First-principles data

## BaIr12B6 in R-3m
r2SCAN results
volume: 13 Å^3/atom

## LaCu4In8 in I4/mmm
r2SCAN results
volume: 20 Å^3/atom

## HfCu2Au2 in R-3m
r2SCAN results
volume: 15 Å^3/atom

## Zr2NiRu in P4/mmm
r2SCAN results
volume: 17 Å^3/atom

## LiPu4O12 in C2/m
r2SCAN results
volume: 15 Å^3/atom

## Tl4PbSe3 in I4/mcm
r2SCAN+rVV10 results
volume: 28 Å^3/atom

## Li3Co3MnO8 in C2/m
r2SCAN+U results
volume: 9 Å^3/atom

## C14H16N2O3S in Pc
r2SCAN+rVV10 results
volume: 9 Å^3/atom

## C10H10N5O6V in P-1
r2SCAN+rVV10 results
volume: 10 Å^3/atom

## Zr2AuAl2 in C2/m
r2SCAN results
volume: 19 Å^3/atom

## RhIrPt2 in R3m
r2SCAN results
volume: 15 Å^3/atom

## Co2(AsO4)Cl in P21/m
r2SCAN+U results
volume: 14 Å^3/atom
measured: volume 13.98 Å³/atom (diffraction)